formula & space group & case & experiment & functional & mean atomic volume [Å3/atom] \\
\hline
Y₃Ag₄InTe₈ & C2/m & - & - & DFT (PBEsol) & 36 \\
Cs2Na3LiAs2 & Pm & - & - & DFT (LDA) & 30 \\
Nb₂SnSe₆ & P3̄m1 & - & - & HSE06+D3(BJ) & 22 \\
YAuOSe & P4/nmm & - & - & hybrid DFT (HSE06) & 18 \\
Mg₃HgS₂Se₂ & R3m & - & - & DFT (PBEsol) & 25 \\
silica & I4̄2d & +2% uniaxial strain along [110] & unstrained SiO2 (P3221): volume = 12.55 Å³/atom (diffraction) & hybrid DFT (HSE06) & 16 \\
BaPdSnSi2 & I4mm & - & - & DFT (r2SCAN) & 23 \\
Y₄NS₃ & Cmmm & - & - & rSCAN & 19 \\
AcF₂I & P3̄m1 & -2.4% uniaxial strain along [1-100] & - & MACE-MPA-0+D3(BJ) (machine-learned potential) & 23 \\
Ag₂GaBS₄ & I4̄ & - & - & PET-OMat-S (machine-learned potential) & 19 \\
Sr2IrH5 & I4mm & +2.4% uniaxial strain along [001] & - & hybrid DFT (HSE06) & 14 \\
sodium nitrite & Amm2 & - & NaNO2 (Imm2): volume = 13.92 Å³/atom (diffraction) & vdW-DF3-opt2 & 13 \\
TaNi₂Sn & Fm3̄m & - & - & hybrid DFT (HSE06) & 14 \\
Ba₂SrBi₂ & P3̄m1 & - & - & PET-OMat-S+D3(BJ) (machine-learned potential) & 44 \\
ScNbS₄ & P2/c & - & - & DFT (r2SCAN) & 21 \\
CsRb4ICl4 & Imm2 & - & - & DFT (r2SCAN) & 40 \\
KLi₃O₂ & Pn3̄m & - & - & DFT (r2SCAN) & 13 \\
CuInSiO4 & Imma & - & - & DFT (r2SCAN) & 11 \\
SrYAl4 & I-4m2 & - & - & SevenNet-0 (machine-learned potential) & 25 \\
ZrPd₂Mg & P6₃/mmc & - & - & hybrid DFT (HSE06) & 18 \\
B1 indium nitride & - & - & InN (P63mc): volume = 15.39 Å³/atom (diffraction) & r2SCAN+rVV10 & 13 \\
KPN₂ & Fd3̄m & - & - & hybrid DFT (HSE06) & 13 \\
Sc₄In₂GaN₇ & R3m & - & - & PET-MAD-S 1.6+D3(BJ) (machine-learned potential) & 11 \\
LaIrZn & P6̄m2 & +1.6% uniaxial strain along [1-100] & - & SOGGA & 21 \\